First-principles data

SevenNet-0 (machine-learned potential) gives B3 AlAs (+1.5% uniaxial strain along [001]) (remark: without LO-TO splitting) a highest-frequency Γ mode without LO–TO splitting of 288 1/cm. When unstrained AlAs (zinc blende, F-43m) is measured, the highest zone-centre phonon is 363 cm⁻¹ (Raman). PET-OMAD-S (machine-learned potential) gives MgCdS₂ [R3m, No. 160] (remark: without LO-TO splitting) a highest-frequency Γ mode without LO–TO splitting of 331 1/cm. PBEsol gives tetragonal LaVO₄ (remark: without LO-TO splitting) a highest-frequency Γ mode without LO–TO splitting of 869 1/cm. When LaVO4 (P21/c) is measured, the highest zone-centre phonon is 882 cm⁻¹ (single crystal, polarized Raman). WC predicts that β-NaN₃ (remark: without LO-TO splitting) has a highest-frequency Γ mode without LO–TO splitting of 2190 1/cm. PBEsol predicts that O3-NaScO2 [R-3m] (at 2 GPa) (remark: doubtful; without LO-TO splitting) has a highest-frequency Γ mode without LO–TO splitting of 538 1/cm. PBEsol gives SnSiO₃ [R-3, No. 148] (remark: without LO-TO splitting) a highest-frequency Γ mode without LO–TO splitting of 775 1/cm. PBEsol predicts that half-Heusler LiZnP (remark: without LO-TO splitting) has a highest-frequency Γ mode without LO–TO splitting of 385 1/cm. When it is measured, the highest zone-centre phonon is 363 cm⁻¹ (Raman scattering). EAM (force field) predicts that D022 TaAl₃ [I4/mmm, No. 139] (-3.6% biaxial strain in the (110) plane, other dimensions held) (remark: without LO-TO splitting) has a highest-frequency Γ mode without LO–TO splitting of 331 1/cm. PET-MAD-S 1.6 (machine-learned potential) predicts that cubic BAs (+3.6% uniaxial strain along [111], other dimensions held) (remark: without LO-TO splitting) has a highest-frequency Γ mode without LO–TO splitting of 664 1/cm. Experimentally, unstrained BAs (zinc blende, F-43m) has a highest zone-centre phonon of 698 cm⁻¹ (single crystal, 294 K, Raman spectroscopy). PBEsol predicts that YAl2Si2 [P-3m1] (remark: without LO-TO splitting) has a highest-frequency Γ mode without LO–TO splitting of 382 1/cm. PET-OMAD-S (machine-learned potential) predicts that anatase TiO2 [I41/amd] (remark: without LO-TO splitting) has a highest-frequency Γ mode without LO–TO splitting of 612 1/cm. In the lab, TiO2 (I41/amd) shows a highest zone-centre phonon of 639 cm⁻¹ (anatase, powder, Raman). r²SCAN predicts that Si₂GeSn [Pmm2, No. 25] (+2.25% biaxial strain in the (001) plane) (remark: without LO-TO splitting) has a highest-frequency Γ mode without LO–TO splitting of 429 1/cm. PBEsol predicts that CaC2-type BaO₂ (at 10 GPa) (remark: without LO-TO splitting) has a highest-frequency Γ mode without LO–TO splitting of 949 1/cm. In the lab, BaO2 (I4/mmm) at ambient pressure shows a highest zone-centre phonon of 843 cm⁻¹ (powder, Raman). EAM (force field) gives D022 TiAl₃ [I4/mmm, No. 139] (+1.5% biaxial strain in the (001) plane, other dimensions held) (remark: doubtful: it relaxed to a cell whose proportions differ from the given one's by over 8%; without LO-TO splitting) a highest-frequency Γ mode without LO–TO splitting of 363 1/cm. bond-order (force field) gives zinc-blende GaAs [F-43m] (+1.2% uniaxial strain along [110]) (remark: without LO-TO splitting) a highest-frequency Γ mode without LO–TO splitting of 304 1/cm. Experimentally, unstrained GaAs (F-43m) has a highest zone-centre phonon of 268.2 cm⁻¹ (far-infrared ellipsometry). PET-OMAD-S+D3(BJ) (machine-learned potential) predicts that KSnP [P6₃mc, No. 186] (remark: without LO-TO splitting) has a highest-frequency Γ mode without LO–TO splitting of 314 1/cm. PET-OMAD-S (machine-learned potential) gives rocksalt ScN (at 3 GPa) (remark: without LO-TO splitting) a highest-frequency Γ mode without LO–TO splitting of 350 1/cm. In the lab, ScN (Fm-3m) shows a highest zone-centre phonon of 340.7 cm⁻¹ (film, spectroscopic ellipsometry). PBE gives α-MoB2 [P6/mmm] (at 10 GPa) (remark: without LO-TO splitting) a highest-frequency Γ mode without LO–TO splitting of 861 1/cm. PBEsol predicts that RuIr [R-3m, No. 166] (on the lattice of RuNi) (remark: without LO-TO splitting) has a highest-frequency Γ mode without LO–TO splitting of 316 1/cm. PBEsol predicts that gray tin (Sn) (remark: without LO-TO splitting) has a highest-frequency Γ mode without LO–TO splitting of 183 1/cm. Experiment gives Sn (alpha-Sn, diamond structure, Fd-3m) a highest zone-centre phonon of 197 cm⁻¹ (film, Raman spectroscopy). PET-OMAD-S (machine-learned potential) gives WAlN₂ [P3m1, No. 156] (remark: without LO-TO splitting) a highest-frequency Γ mode without LO–TO splitting of 844 1/cm. PBEsol gives AgCuSn₂ [P-3m1, No. 164] (remark: without LO-TO splitting) a highest-frequency Γ mode without LO–TO splitting of 204 1/cm. PBEsol predicts that tetragonal LaOCl [P4/nmm, No. 129] (remark: without LO-TO splitting) has a highest-frequency Γ mode without LO–TO splitting of 461 1/cm. revPBE predicts that Cu3Au-type HfIr₃ (remark: without LO-TO splitting) has a highest-frequency Γ mode without LO–TO splitting of 174 1/cm.